orthorhombic Ag2PdTi (space group Pmmn) was studied in r2SCAN, where its density equals 9.527 g/cm³, its mean distance to the nearest neighbour equals 2.700 Å, its lattice constant a equals 4.694 Å, its lattice constant b equals 5.412 Å, its lattice constant c equals 5.077 Å and its mean distance from the Ag site to its 12 nearest neighbours equals 2.850 Å.
orthorhombic Nb8AsP7 (space group Cmm2) (+1.6% biaxial strain in the (010) plane) was studied in r2SCAN, where its lattice constant a equals 6.809 Å, its lattice constant b equals 6.637 Å, its lattice constant c equals 11.66 Å, its density equals 6.521 g/cm³, its mean distance to the nearest neighbour equals 2.560 Å and its shortest distance from P to its first shell of neighbours equals 2.549 Å.
triclinic SnK2Se3 (space group P-1) (-1% biaxial strain in the (001) plane) was studied in RS-DDH, where its calculated band gap equals 3.24 eV.
Within PBEsol, Ba4Zn2Bi3P (space group Cm) (remark: doubtful: the gap is so narrow that the bands may be inverted) is found to have a mean electron mass of 0.54 m_e.
Within r2SCAN, tetragonal NiTiGe (space group P4/nmm) is found to have a calculated band gap of 0.00 eV.
orthorhombic LiHTe (space group Ama2) was studied in optPBE-vdW, where its calculated band gap equals 2.04 eV.
Within PBEsol, tetragonal CoPtNi2 (space group P4/mmm) is found to have a lowest optical phonon at the zone centre (negative if imaginary) of 146.4 cm⁻¹.
rhombohedral AlPtSr2 (space group R3m) (+2% uniaxial strain along [11-20]) was studied in PBEsol (remark: doubtful), where its energy relative to the unstrained cell equals 0.818 meV/atom.
Within PBEsol, A15 V3Ge (space group Pm-3n) (+1.2% uniaxial strain along [110]) is found to have a volume of 13.1 Å³/atom. In the lab, unstrained V3Ge (Pm-3n) shows a volume of 13.48 Å³/atom (diffraction).
Within PBEsol+DMFT, trigonal Mn2CaP2 (space group P-3m1) (+1.5% uniaxial strain along [0001], other dimensions held) is found to have a calculated band gap of 0.00 eV.
Within LDA, triclinic GaLuRb2BrCl5 (space group P1) (remark: doubtful: it includes the strain energy of another functional's geometry) is found to have an energy of mixing from Rb2LuGaBr6 and Rb2LuGaCl6 in the R-3 structure of -2.542 meV/atom.
ScCuCoGa (space group F-43m) was studied in r2SCAN (remark: doubtful: a missing or small moment may come from starting with too little spin, or none), where its energy of formation equals -0.28 eV/atom.
Within HSE06, orthorhombic RuZr3 (space group Immm) is found to have a calculated band gap of 0.00 eV.
monoclinic AlCdSiN3 (space group P2_1) was studied in evGW0@r2SCAN, where its calculated smallest direct gap equals 4.458 eV.
Within LDA, tetragonal YLiS2 (space group I4_1/amd) is found to have a volume of 19.2 Å³/atom.
Within PBEsol, orthorhombic MoTiGe2 (space group Imm2) is found to have a bulk modulus of 165 GPa.